Computed values

We ran HSE on tetragonal RhIrBeB2 (space group P4/nmm) and found that its calculated band gap is 0.00 eV.
We ran HSE on monoclinic CuAsP (space group P2_1/c) and found that its calculated band gap is 1.28 eV.
When rhombohedral GePBr7 (space group R3m) is calculated with HSE, the calculated band gap is 2.83 eV.
When monoclinic Ga2Se5 (space group P2_1) is calculated with r²SCAN+D4, the calculated band gap is 1.52 eV.
We ran r²SCAN on KSmHf2O6 (space group Pmc21) (no spin) (remark: 4f levels left out) and found that its calculated band gap is 5.03 eV.
We ran HSE on monoclinic NaHfF5 (space group C2/c) and found that its calculated band gap is 9.07 eV.
When MgZnSi2O6 (space group C2/c) is calculated with an optimally tuned hybrid with spin-orbit coupling, the calculated band gap is 7.71 eV.
Measurements on GaPO4 (P3121) find a band gap of 7.1 eV. We ran HSE on GaPO4 (space group C2221) and found that its calculated band gap is 6.65 eV.
In the lab, WO3 (phase not stated) shows a band gap of 2.8 eV (orthorhombic). When tetragonal WO3 (tungstia) (space group I4mm) is calculated with HSE, the calculated band gap is 1.92 eV.
We ran r²SCAN+rVV10 on orthorhombic TiBF (space group Cmcm) and found that its calculated band gap is 0.00 eV.
We ran HSE on orthorhombic PbGe2Se2S (space group Ama2) and found that its calculated band gap is 0.79 eV.
When cubic Zr2Pt (space group Fd-3m) is calculated with r²SCAN, the calculated band gap is 0.00 eV.
When rhombohedral ZnGeO3 (zinc metagermanate) (space group R3m) is calculated with r²SCAN, the calculated band gap is 1.50 eV.
When tetragonal spinel lithium zinc niobate is calculated with r²SCAN+rVV10, the calculated band gap is 3.42 eV.
When CuSe (space group P4/nmm) is calculated with r²SCAN, the calculated band gap is 0.00 eV.
We ran r²SCAN on orthorhombic NiSi3P3 (space group Imm2) and found that its calculated band gap is 0.00 eV.